Calculated properties

Within HSE12, GaTaO4 (gallium tantalum oxide) in F-43m is found to have a calculated Eg^dir of 6.845 eV.
wurtz-stannite Cu2CdSiS4 (under 10 GPa) was studied in DFT (PBEsol), where its calculated Eg^dir equals 1.469 eV. In experiments on Cu2CdSiS4 (orthorhombic, Pmn21) at ambient pressure, the band gap is 2.45 eV.
Within r2SCAN50, Li2TlInI4 (lithium thallium indium iodide) in P2/m is found to have a calculated Eg^dir of 5.253 eV.
HgSc4As4S in R3m was studied in DFT (PBEsol), where its calculated Eg^dir equals 1.385 eV.
Within r2SCAN meta-GGA, Ba3HfZr2O9 (barium hafnium zirconium oxide) in P-3m1 (sheared by +2.25% between the [0001] and [11-20] axes) is found to have a calculated Eg^dir of 3.957 eV.
AsSeBr in P6_3mc was studied in HSE06+D3(BJ), where its calculated Eg^dir equals 1.653 eV.
Cd5Se4Te in C2/m was studied in MVS (remark: doubtful: the gap is so narrow that the bands may be crossed or inverted), where its calculated Eg^dir equals 0.166 eV. Experiment gives CdSe0.8Te0.2 (alloy, P63mc) a band gap of 1.56 eV (film, optical absorption).
CuAgHgSnS4 in I-4 ((001) in-plane biaxial strain of +2.25%) was studied in HSE06 hybrid DFT, where its calculated Eg^dir equals 0.755 eV, its strain energy equals 4.238 meV atom⁻¹ and its mean in-plane normal stress in the tension-positive convention equals 1.361 GPa.
MgCd2S3 in P-3m1 (-1.5% biaxial strain in the (0001) plane, other dimensions held) was studied in HSE06 hybrid DFT, where its calculated Eg^dir equals 2.542 eV.
Sr2Al2Si2PN5 in P1 was studied in r2SCAN meta-GGA, where its calculated Eg^dir equals 3.202 eV.
Cs2RbInF6 (cesium rubidium indium fluoride) in Fm-3m was studied in TM, where its calculated Eg^dir equals 5.772 eV.
Sc2InN3 (scandium indium nitride) in C2/m was studied in M06-HF, where its calculated Eg^dir equals 7.943 eV.
CsGaSe2 (cesium gallium selenide) in C2/c (under 0.5 GPa) was studied in HSE06 hybrid DFT, where its calculated Eg^dir equals 3.636 eV.
Within RS-DDH, Ba4SrAu2S7O in Cm ((100) plane strained biaxially by +3%, remaining dimensions unchanged) is found to have a calculated Eg^dir of 1.513 eV.
BClBrI in P21/m was studied in RS-DDH, where its calculated Eg^dir equals 6.383 eV.
Within HSE06 hybrid DFT, Sr2ZrTiO6 (strontium zirconium titanium oxide) in C2/m ((001) plane strained biaxially by +1.6%, remaining dimensions unchanged) is found to have a calculated Eg^dir of 4.091 eV.
GaAl2As3 in I-4m2 (-1% uniaxial strain along [001]) was studied in PBE0 (remark: doubtful: the k-mesh, or the interpolation on it, may be too coarse), where its calculated Eg^dir equals 2.633 eV.
HgZn5S3Se3 in P3m1 was studied in DFT-LDA, where its calculated Eg^dir equals 0.778 eV.
Within DFT (PBEsol), SnTaNbO6 in Cm (+1% biaxial strain in the (001) plane) is found to have a calculated Eg^dir of 2.218 eV.
Sr4MgSe5 (strontium magnesium selenide) in R-3m was studied in HSE12, where its calculated Eg^dir equals 3.601 eV.
open-framework Si (Si24) in Cmcm ((010) in-plane biaxial strain of +0.5%) was studied in DFT-LDA, where its calculated Eg^dir equals 0.474 eV. Experimentally, unstrained Si (Cmcm) has a smallest direct gap of 1.39 eV (powder, optical absorption edge).
RbLi2AsBr6 in R-3 was studied in DFT-LDA, where its calculated Eg^dir equals 3.225 eV.
TiSeHI in R3m was studied in r2SCAN meta-GGA, where its calculated Eg^dir equals 1.592 eV.
Within HSE06 hybrid DFT, TiSi2C3 in P3m1 is found to have a calculated Eg^dir of 2.025 eV.